Simulation summary

Cd₄Se₃Te (I-42m) by HSE06 hybrid DFT => energy of formation -0.71 eV per atom
NbRh5 (Cmmm) by r2SCAN meta-GGA => energy of formation -0.38 eV per atom
Al₃BO₆ (P2₁/m) by r2SCAN meta-GGA => energy of formation -3.10 eV per atom
LuNi (Pnma) by r2SCAN meta-GGA => energy of formation -0.45 eV per atom [experiment: formation enthalpy = -95 kJ/mol (give or take 0.023, by high-temperature direct synthesis calorimetry)]